First-principles data

[an optimally tuned hybrid with spin-orbit coupling] Sr2YTaO6 in I4/m: calculated energy gap = 6.2 eV [experiment: Sr2YTaO6 (P21/c): band gap = 4.7 eV (powder, diffuse reflectance)]
[r2SCAN meta-GGA] Sr3Ge2B6O16 in P-1: calculated energy gap = 5.4 eV
[HSE06 hybrid DFT] Zn15PtO16 in Cm: calculated energy gap = 2.0 eV
[r2SCAN meta-GGA] Cu2ZnSiSe4 in I-42m: calculated energy gap = 0.8 eV [experiment: Cu2ZnSiSe4 (orthorhombic, wurtzite-derived, Pmn21): band gap = 2.2 eV]
[PBE0] Sr24Ca7MgO32 in R3m: calculated energy gap = 5.7 eV
[r2SCAN meta-GGA] Y12Ni6Cd in Im-3: calculated energy gap = 0.0 eV
[HSE06 hybrid DFT] Bi2OSe2 in P4/nmm: calculated energy gap = 1.1 eV
[HSE06 hybrid DFT] AgCrHfS4 in Imma: calculated energy gap = 1.6 eV